DFT results

With r2SCAN, we obtain for Cr₈Al₃C (P422, #89) a volume of 12 Å³ per atom.

Calculations on orthorhombic ZnGeN2 (Pna21) (+1.5% biaxial strain in the (001) plane) with r2SCAN (remark: without LO-TO splitting) yield a highest-frequency Γ mode without LO–TO splitting of 772 1/cm. Experiment gives unstrained ZnGeN2 (Pna21) a highest zone-centre phonon of 785.9 cm⁻¹ (single crystal, polarized micro-Raman).

With TPSS, we obtain for CdHg₃SSeTe₂ (Cm, #8) (remark: doubtful: it includes the strain energy of another functional's geometry) a mixing energy relative to Cd₄SSeTe₂ and Hg₄SSeTe₂ in the P-42m structure of 2.324 meV/atom.

With M08-HX, we obtain for ScAlN₂ (P4/nmm, #129) (4.5 GPa) a calculated E_gap of 3.9 eV.

With HSE06, we obtain for RuGe2 (C2/m) (+0.5% uniaxial strain along [100]) a volume of 15 Å³ per atom.

Calculations on Tl₂In₃P₃S₃ (Pm, #6) with PBEsol+D3 yield a heat of formation of -0.2 eV per atom.

With PBEsol, we obtain for Mo₄B₂SnGe (P-6m2, #187) a heat of formation of -0.2 eV per atom.

Calculations on SrAg (R-3m, #166) with HSE06 yield a lowest q = 0 optical phonon frequency ν_opt (minus sign if imaginary) of 58.59 1/cm.

With SevenNet-l3i5 (machine-learned potential), we obtain for Rb₃Na₃As₂ (R-3m, #166) a Hill-averaged shear modulus GH of 4.95 GPa, a Young's modulus (Voigt–Reuss–Hill average) of 13.12 GPa, an elastic stiffness c11 of 18.92 GPa, an elastic stiffness c12 of 7.36 GPa, an elastic stiffness c13 of 8.03 GPa and an elastic stiffness c33 of 31.26 GPa.

Calculations on CaGa₂Sb₂O₇ (R32, #155) with LDA yield a heat of formation of -2.1 eV per atom.

Calculations on AgRhTe₂ (R-3m, #166) with r2SCAN yield a near-Fermi-level density of states (DOS, window half-width ≈ 0.2 eV) of 0.135 states/eV per atom, a Hill-averaged shear modulus GH of 15.10 GPa, a Young's modulus (Voigt–Reuss–Hill average) of 42.10 GPa, an elastic stiffness c11 of 90.33 GPa, an elastic stiffness c12 of 39.88 GPa and an elastic stiffness c13 of 46.21 GPa.

With MACE-MPA-0 (machine-learned potential), we obtain for YNbO₄ (yttrium niobate) (Cmmm, #65) (remark: without LO-TO splitting) a highest-frequency Γ mode without LO–TO splitting of 742 1/cm. As measured, YNbO4 (M fergusonite (monoclinic), C2/c) has a highest zone-centre phonon of 815 cm⁻¹ (powder, Raman-active modes only, Raman spectroscopy).

Calculations on Be3ZnS2Se2 (R3m) with WC (remark: doubtful: it includes the strain energy of another functional's geometry) yield a heat of formation of -0.9 eV per atom.

With r2SCAN, we obtain for monoclinic CaGe₂O₅ (biaxial ε∥ = -2%, (001) plane) a low-frequency dielectric constant of 11. When unstrained CaGe2O5 (phase not stated) is measured, the static permittivity is 10.9 (ceramic, at 10 GHz).

With HSE06, we obtain for MnGe (P6/mmm) (remark: doubtful) a volume of 19 Å³ per atom.

With MACE-MPA-0 (machine-learned potential), we obtain for ScRuRh2B (P4/mmm) a lowest q = 0 optical phonon frequency ν_opt (minus sign if imaginary) of 109.2 1/cm.

With r2SCAN, we obtain for Cd₅MgS₄Se₂ (Pmm2, #25) a volume of 26 Å³ per atom.

With PBEsol, we obtain for MgCdHg2Se4 (Pm) a calculated E_gap of 0.2 eV.

Calculations on RbK₂LaCl₆ (R3, #146) with r2SCAN yield a volume of 36 Å³ per atom.

With PET-OMat-S (machine-learned potential), we obtain for Sc₄AgAl₃ (I4/mmm, #139) (remark: doubtful: it relaxed to a cell whose proportions differ from the given one's by over 8%) a Hill-averaged shear modulus GH of 35.23 GPa, a Young's modulus (Voigt–Reuss–Hill average) of 91.51 GPa, an elastic stiffness c11 of 142.2 GPa, an elastic stiffness c12 of 11.28 GPa, an elastic stiffness c13 of 72.15 GPa and an elastic stiffness c33 of 87.54 GPa.

Calculations on Al4BN5 (R3m) with PBEsol yield a lowest q = 0 optical phonon frequency ν_opt (minus sign if imaginary) of 129.0 1/cm.

Calculations on Hf₂TiRh₃ (P4/mmm, #123) with LDA yield a heat of formation of -0.8 eV per atom.

Calculations on Li2ScYSe4 (P2/m) with PET-MAD-S 1.6 (machine-learned potential) yield a Hill-averaged shear modulus GH of 29.12 GPa, a Young's modulus (Voigt–Reuss–Hill average) of 71.34 GPa, a Hill-averaged Poisson ratio of 0.225, a polycrystalline longitudinal sound velocity of 4.316 km s⁻¹, an aggregate shear-wave velocity VS of 2.571 km s⁻¹ and an elastic Debye temperature θD of 303.1 K.

With MACE-MPA-0 (machine-learned potential), we obtain for MgGa₂HfO₆ (R3, #146) (remark: without LO-TO splitting) a highest-frequency Γ mode without LO–TO splitting of 659 1/cm.